First-principles data

At the r²SCAN level, the monoclinic RuNiGe₂(001) surface in P2₁/m (film thickness 6.3 Å) shows a work function of 4.7 eV.

According to LDA, the tetragonal PdPb₂(101) surface in I4/mcm (film thickness 9.1 Å) has a work function of 4.3 eV.

At the LDA level, the hexagonal ordered Ta₀.₅Nb₀.₅N(11-20) surface in P-6m2 (film thickness 5.9 Å) shows a work function of 3.8 eV.

At the r²SCAN level, the orthorhombic IrNiGaBi(100) surface in Pmn2₁ (film thickness 7.8 Å) shows a work function of 4.3 eV.

According to PBE, a (010) slab of ordered Hf₀.₅Zr₀.₅O₂ (~7 Å thick ({100} of the parent tetragonal lattice), outermost O replaced by S) has a work function of 4.5 eV.

At the PBE level, the B2 ruthenium aluminide(110) surface (film thickness 8.5 Å) shows a work function of 4.7 eV.

At the PBEsol level, the (10-10) surface of L11 PtAg in R-3m (4.1 Å film) shows a work function of 5.3 eV.

At the PBEsol level, the hexagonal MgYAg(10-10) surface in P-62m (film thickness 13.1 Å) shows a work function of 3.3 eV.

According to PBEsol, the B2 nickel monoaluminide(110) surface (film thickness 8.1 Å) has a work function of 4.8 eV. In the lab, it shows a work function of 4.81 eV (CsCl structure (B2), (110) face, photoemission low-energy cutoff).

According to LDA, the orthorhombic titanium monosilicide(100) surface in Cmmm (film thickness 9.0 Å) has a work function of 4.1 eV.

According to PBEsol, the face-centered cubic copper(110) surface (film thickness 5.0 Å) has a work function of 4.6 eV. Experiment gives the (110) surface of Cu (Fm-3m) a work function of 4.7 eV (fcc, (110) face).

According to r²SCAN, substitutional As on the Te site (next to 1 Bi and 2 Sb) in a sheet of ordered BiSbSe₀.₅Te₂.₅ (with 10% arsenic) has a work function of 5.3 eV.

According to r²SCAN, the WC-type tantalum nitride(11-20) surface (film thickness 5.9 Å) has a work function of 4.5 eV. In experiments on TaN (phase not stated), the work function is 4.3 eV (film, approximate, gate metal).

At the r2SCAN+D3(BJ)-ATM level, a 2D form of 1T-titanium diselenide in P-3m1 (5-layer) shows a work function of 5.5 eV.

According to r²SCAN, a 2D form of 2H-niobium disulfide in P6₃/mmc (1 layer thick) has a work function of 6.2 eV.

At the PBE level, the (100) surface of Y2AlSi2 in Immm (8.1 Å film) shows a work function of 3.6 eV.

At the WC level, the tetragonal ScGaAl₂P₄(110) surface in P4/mmm (film thickness 12.9 Å) shows a work function of 4.6 eV.

At the AM05 level, a 2D form of Pt₃S₂Se₄ (remark: doubtful: the run may have ended in a false, metastable or unconverged electronic or spin state) shows a work function of 6.0 eV.

According to PBE, a neutral Ga vacancy (next to 1 Ga and 3 Se) in a sheet of ordered GaTe₀.₅Se₀.₅ (supercell size: 64 atoms) (remark: doubtful) has a work function of 5.5 eV.

At the r²SCAN level, the monoclinic CoPt(001) surface in P2/m (film thickness 6.5 Å) shows a work function of 5.3 eV.

At the LDA level, the tetragonal cadmium(101) surface in I4/mmm (film thickness 13.9 Å) shows a work function of 4.5 eV. As measured, Cd (hexagonal close packed, P63/mmc) has a work function of 4.22 eV.

According to PBE, the orthorhombic NbW₂(010) surface in Fmmm (film thickness 6.8 Å) has a work function of 4.7 eV.

According to PW91, the cubic niobium carbide(110) surface in F-43m (film thickness 5.1 Å) has a work function of 4.0 eV. As measured, NbC (Fm-3m) has a work function of 3.8 eV.

According to PBE, the cubic titanium hydride(111) surface (film thickness 12.8 Å) has a work function of 4.1 eV.

According to PBEsol, the orthorhombic Fe₅Ni(010) surface in Cmmm (film thickness 3.9 Å) has a work function of 5.0 eV.

At the AM05 level, the (100) surface of ZrGe in Pnma (14.2 Å film) shows a work function of 2.7 eV.

At the RPBE level, the rhombohedral ScVC₂(11-20) surface in R-3m (film thickness 4.6 Å) shows a work function of 3.8 eV.

According to PBEsol, the rhombohedral Fe₃Ni₂(0001) surface in R-3m (film thickness 8.2 Å) has a work function of 3.9 eV.

According to PBE, a (010) slab of WZrSi₂ (thickness: approx. 10 Å, indexing: ordered cell) has a work function of 3.5 eV.

At the RPBE level, the tetragonal dizirconium silicide(101) surface in I4/mcm (film thickness 6.2 Å) shows a work function of 3.1 eV.

At the LAK level, substitutional As on the Se site (site 4 of 8) in a sheet of ordered Sn₀.₅Ge₀.₅Sb₂Se₄ (with 6.25% arsenic) (remark: doubtful) shows a work function of 5.1 eV.

At the r2SCAN+rVV10 level, a 2D form of 1T-vanadium ditelluride (1 layer thick) (remark: doubtful) shows a work function of 4.7 eV. Measurements on VTe2 (P-3m1) find a work function of 4.7 eV (film, 1 layer, (001) face, 300 K, synchrotron photoemission).